1. β-O$_3$Te, -1.6% biaxial strain parallel to (10-10): DFT (r2SCAN) computed band gap 2.16 eV; vs lab value: unstrained O3Te (R-3c): optical gap 3.1 eV (at an unstated temperature, by diffuse reflectance)
2. CdMg$_2$O$_3$ (P-3m1), +1.6% (10-10) biaxial strain, out-of-plane dimension fixed: revM11 computed band gap 9.21 eV
3. Cd$_2$InKSe$_3$Te (Cm): DFT (r2SCAN) computed band gap 1.15 eV
4. AuClIRb (R3m): DFT (LDA) computed band gap 2.86 eV